Calculated properties

## B2 LuIr (Pm-3m)
r²SCAN results
volume: 18.6 Å³/atom
lab value: volume = 18.46 Å³/atom (diffraction)

## iron(III) arsenate (P-1)
r2SCAN+U results
volume: 13.4 Å³/atom
lab value: FeAsO4 (P21/c): volume = 12.36 Å³/atom (diffraction)